At the PBEsol level, Al2PAs [P-4m2] (on the lattice of Ga2PAs) (remark: without LO-TO splitting) shows a highest phonon wavenumber at q = 0 (without LO–TO splitting) of 421 cm⁻¹.

According to PBEsol, SiO2 [Fddd] (+1% biaxial strain in the (001) plane) (remark: without LO-TO splitting) has a highest phonon wavenumber at q = 0 (without LO–TO splitting) of 1225 cm⁻¹. In the lab, unstrained SiO2 (P42/mnm) shows a highest zone-centre phonon of 966.2 cm⁻¹ (Raman).